crystal; symmetry; case; theory; remark; result; observed
Ta2NaKO6; #38; -; LDA; doubtful: it includes the strain energy of another functional's geometry; ΔHf -2.99 eV per atom; -
PtRhCo8; P4/m; +3% biaxial strain in the (001) plane; GGA-PBEsol; -; "average DOS within approximately ±0.2 eV of the Fermi level 1.229 states/eV per atom; near-EF spin polarization -65.31 %; largest local magnetic moment (spin contribution) 1.707 μ_B; direction-averaged in-plane stress σip (positive for tension) 6.373 GPa"; -
Cu3NiCo; #44; -; PBEsol+DMFT; -; "largest paramagnetic-state d-shell local moment at long times 1.163 μ_B; largest instantaneous d-shell magnetic moment 1.656 μ_B; QP mass enhancement 3.086"; -
C10H4Cl2N2S; #2; -; LDA; -; hole conductivity effective mass (directional harmonic mean) 2.035 mₑ; -
SrMoO3; I4/mcm; -; r²SCAN; -; atomic volume 12.6 Å^3/atom; -
beta-acetonitrile (C2H3N); Cmc21; -; rVV10; -; atomic volume 9.3 Å^3/atom; volume = 10.74 Å³/atom (206 K, diffraction)
AlGa2P3; #8; Cm ordering, 44% unlike pairs; PET-OMat-S (machine-learned potential); -; atomic volume 20.9 Å^3/atom; -
Ti6CrSb2; Amm2; +1% uniaxial strain along [001]; GGA-PBEsol; -; "average DOS within approximately ±0.2 eV of the Fermi level 1.086 states/eV per atom; E(ε) − E(0) 0.117 meV/atom; uniaxial stress (+ tensile, − compressive) 0.606 GPa"; -
RbSeO2F; P21/m; -; r²SCAN; -; "calculated density 3.558 g cm⁻³; avg. NN distance rNN 1.955 Å; length of lattice vector a 4.647 Å; b lattice parameter 6.211 Å; length of lattice vector c 7.275 Å; lattice angle β of the conventional cell 106.8 degrees"; -
LaFe2C2; I4/mmm; -; PET-OMat-S (machine-learned potential); without LO-TO splitting; top zone-centre optical mode 585 cm-1; -
Zn2B2SiO7; #113; -; GGA-PBEsol; -; ΔHf -2.20 eV per atom; -
ZrAl2; P6222; -; HSE; -; lowest Γ-point phonon frequency excluding acoustic modes (imaginary reported as negative) -53.31 cm-1; -